Calculated properties

formula & space group & system & functional & remark & result & experimental value \\
\hline
hcp Cd & - & - & RPBE+D3 & - & average DOS within approximately ±0.4 eV of the Fermi level 0.236 states/eV per atom & - \\
NbSi$_2$C$_3$ & P3m1, #156 & - & r²SCAN & - & average DOS within approximately ±0.4 eV of the Fermi level 0.339 states/eV per atom & - \\
InAlNb$_6$ & Pm-3, #200 & - & GGA-PBE & - & average DOS within approximately ±0.4 eV of the Fermi level 1.289 states/eV per atom & - \\
Hf3Zr2C2N3 & Cm & - & GGA-PBE & - & average DOS within approximately ±0.4 eV of the Fermi level 0.236 states/eV per atom & - \\
LaSbRu$_2$O$_6$ & R3, #146 & - & LAK & doubtful: the average over energy may be far from the value at the Fermi level itself, and can even change the other way & average DOS within approximately ±0.4 eV of the Fermi level 0.615 states/eV per atom & - \\
In$_3$Ag$_2$CuNi$_6$ & P-6m2, #187 & - & LDA & - & average DOS within approximately ±0.4 eV of the Fermi level 0.724 states/eV per atom & - \\
NiSi & Pmmn, #59 & - & GGA-PBEsol & - & average DOS within approximately ±0.4 eV of the Fermi level 0.285 states/eV per atom & - \\
Zr$_2$CS MAX phase & - & Cl on the S site, 1 in every 8 substituted & r²SCAN & - & average DOS within approximately ±0.4 eV of the Fermi level 0.251 states/eV per atom & - \\
LaRu2Si2 & I4/mmm & - & GGA-PBE & - & average DOS within approximately ±0.4 eV of the Fermi level 0.475 states/eV per atom & - \\
MgGeNSb & P3m1, #156 & neutral Ge monovacancy, supercell size: 36 atoms & GGA-PBEsol & doubtful & average DOS within approximately ±0.4 eV of the Fermi level 0.206 states/eV per atom & - \\
WHfN & P31m, #157 & O on the N site (site 2 of 2), 1 in every 9 substituted & WC & - & average DOS within approximately ±0.4 eV of the Fermi level 0.330 states/eV per atom & - \\
PdHf$_2$ & I4/mmm, #139 & Zr on the Hf site, x_Zr = 25% & GGA-PBEsol & - & average DOS within approximately ±0.4 eV of the Fermi level 0.656 states/eV per atom & - \\
RhMnP$_4$ & P2/m, #10 & neutral O interstitial, supercell size: 24 atoms & r²SCAN & doubtful & average DOS within approximately ±0.4 eV of the Fermi level 0.311 states/eV per atom & - \\
TaMoSe4 & P-6m2 & Te substituting for Se (next to 3 Ta), 1 in 16 & optB86b-vdW & doubtful & average DOS within approximately ±0.4 eV of the Fermi level 0.336 states/eV per atom & - \\
face-centered cubic Co & - & - & PW91 & - & average DOS within approximately ±0.4 eV of the Fermi level 1.071 states/eV per atom; degree of spin polarisation around E$_F$ -72.59 %; maximum local spin moment 1.666 Bohr magnetons & Co (cubic close-packed (fcc), nanocrystalline, Fm-3m): ordered moment 1.8 μB (film, 21.6 nm, for Co, 300 K, SQUID magnetometry) \\
TiWZr$_3$C$_5$ & R3m, #160 & - & GGA-PBE & - & average DOS within approximately ±0.4 eV of the Fermi level 0.248 states/eV per atom & - \\
SrBa$_2$Si$_6$ & P-1, #2 & - & GGA-PBEsol & - & average DOS within approximately ±0.4 eV of the Fermi level 0.316 states/eV per atom & - \\
HfNbS4 & P-3m1 & - & GGA-PBE & - & average DOS within approximately ±0.4 eV of the Fermi level 0.338 states/eV per atom & - \\
CsCl-type RuZr & - & neutral Ru monovacancy, supercell size: 32 atoms & r²SCAN & - & average DOS within approximately ±0.4 eV of the Fermi level 0.356 states/eV per atom & - \\
spinel In$_5$AgS$_8$ & - & - & GGA-PBE & - & average DOS within approximately ±0.4 eV of the Fermi level 0.043 states/eV per atom & - \\
ThSbTe & P4/nmm, #129 & Ba on the Th site, 1 in every 8 substituted & GGA-PBEsol & doubtful & average DOS within approximately ±0.4 eV of the Fermi level 0.392 states/eV per atom & - \\
Cr$_2$ThSi$_2$ & I4/mmm, #139 & - & optB88-vdW & - & average DOS within approximately ±0.4 eV of the Fermi level 0.838 states/eV per atom; maximum local spin moment 2.197 Bohr magnetons & ordered moment 1.2 μB (for Cr, give or take 0.15, at 1.5 K, by neutron diffraction, on a powder) \\
Mo$_6$SbS$_8$ & R-3, #148 & Cl on the S site (next to 4 Mo), x_Cl = 12.5% & GGA-PBE & doubtful: the average over energy may be far from the value at the Fermi level itself, and can even change the other way & average DOS within approximately ±0.4 eV of the Fermi level 0.214 states/eV per atom & - \\
TaSiC$_2$ & P3m1, #156 & P on the C site (site 1 of 6), 1 in every 24 substituted & r2SCAN+D3(BJ)-ATM & - & average DOS within approximately ±0.4 eV of the Fermi level 0.140 states/eV per atom & - \\